D8m V5Si3: theory against experiment

Lattice thermal conductivity at 300 K: calculated: r²SCAN 16 W/(m K) | measured: 13 W/(m K) (thermal conductivity, 293 K); 12.56 W/(m K) (thermal conductivity, 293 K)
Band gap: calculated: DFT-LDA 0.00 eV; BLYP+SOC 0.00 eV; r²SCAN 0.00 eV; LDA (VWN) 0.00 eV; GGA-PBE 0.00 eV; GGA-PBEsol 0.00 eV; HSE 0.00 eV; HSEsol 0.00 eV | measured: 0 eV (metallic, no gap)
Poisson's ratio: calculated: r²SCAN 0.24; GGA-PBEsol 0.241 | measured: 0.271
Transverse speed of sound: calculated: GGA-PBEsol 4.843 km/s; r²SCAN 4.88 km/s | measured: 4.38 km/s (ultrasonic)
Density: calculated: GGA-PBEsol 5.555 g/cm³; r²SCAN 5.48 g/cm³; GGA-PBE 5.39 g/cm³ | measured: 5.32 g/cm³; 5.33 g/cm³ (tetragonal, W5Si3 type, high-temperature phase); 5.27 g/cm³
Longitudinal speed of sound: calculated: r²SCAN 8.35 km/s; GGA-PBEsol 8.291 km/s | measured: 7.82 km/s (by ultrasonic measurement); 7.818 km/s (ultrasonic)
Young's modulus: calculated: GGA-PBEsol 323 GPa; r²SCAN 323 GPa | measured: 257 GPa (D8m)